Simulation summary

Compound, Space group, System, Theory, Result, experiment
monoclinic Y2Co2BeSi(101) slab, #12, -, r2SCAN, surface energy 1.28 J/m², -
tetragonal La2AuSb4, #115, -, PBEsol, bulk modulus 68 GPa, -
rhombohedral Ba4Cu3O6(CO3), #160, -, r2SCAN+U, formation energy -2.04 eV per atom, -
trigonal In4B9N13, #164, -, r2SCAN, volume 12.0 Å³ per atom, -
hexagonal ordered W0.5Mo0.5SeS, #187, -, r2SCAN+rVV10, density 7.10 g/cm³; energy above competing phases 20 meV/atom; cohesive energy 5.14 eV/atom, -
monoclinic RbAlTi3O8, #8, -, r2SCAN, volume 11.4 Å³ per atom, -
orthorhombic RaSiN2(001) slab, #64, -, r2SCAN+rVV10, semilocal ionisation energy 3.42 eV; semilocal electron affinity 0.15 eV, -
triclinic PtSbI, #2, -, r2SCAN+rVV10, calculated band gap 0.11 eV, -
LaTiTaO6, P-31m, -, G0W0 with the Bethe-Salpeter equation (from r2SCAN), calculated optical gap by G0W0 and the Bethe-Salpeter equation 4.56 eV; energy of the lowest direct exciton by G0W0 and the Bethe-Salpeter equation 4.61 eV; calculated binding energy of the exciton that the optical gap counts 0.60 eV, -
TaRu4Al3, Im-3m, (110) surface, r2SCAN, surface energy 2.59 J/m², -
B19 MoIr(001) slab, -, slab: large, r2SCAN, adsorption energy of F by r2SCAN -0.72 eV, -
orthorhombic MnFe6Al, #65, -, r2SCAN, shear modulus 72 GPa; Young's modulus 188 GPa, -
Si2O3Cl2, C2, -, r2SCAN+rVV10, volume 20.0 Å³ per atom, "Si2O3Cl2 (R-3): volume = 20.34 Å³/atom (291 K, diffraction)"
half-Heusler LiMgSb, F-43m, -, r2SCAN+rVV10, density 3.55 g/cm³; energy above competing phases 213 meV/atom; cohesive energy 2.55 eV/atom, -
tetragonal MgGa2SiAs4(110) slab, #121, -, r2SCAN+rVV10, surface energy 0.84 J/m², -
trigonal Zr12As13, #164, -, r2SCAN, density 6.62 g/cm³; energy above competing phases 22 meV/atom; cohesive energy 5.49 eV/atom; states at Fermi level 0.32 per eV per atom, -
tetragonal Mn3O4 (trimanganese tetraoxide), #141, -, r2SCAN+U, volume 11.3 Å³ per atom, "volume = 11.25 Å³/atom (295 K, diffraction)"
monoclinic Mg3Pt3Au2B(001) slab, #12, -, r2SCAN, surface energy 0.88 J/m², -
trigonal NiCu4Ge(0001) slab, #164, -, r2SCAN, adsorption energy of H by r2SCAN -0.09 eV; adsorption energy of Cl by r2SCAN -1.37 eV; adsorption energy of H less that of Cl by r2SCAN 1.28 eV, -
orthorhombic LuHf2Pt3SnGeBi(401) slab, #20, -, r2SCAN, surface energy 1.61 J/m², -
rhombohedral Y2OsIr3(20-25) slab, #166, -, r2SCAN, surface energy 2.16 J/m², -
ZnGa4SnSi3O15, P21/m, (001) surface, r2SCAN, surface energy 0.54 J/m², -
MgRhIn, F-43m, (111) surface, PBEsol, surface energy 0.92 J/m², -
trigonal Na2HfMoO6, #163, -, r2SCAN, formation energy -2.55 eV per atom, -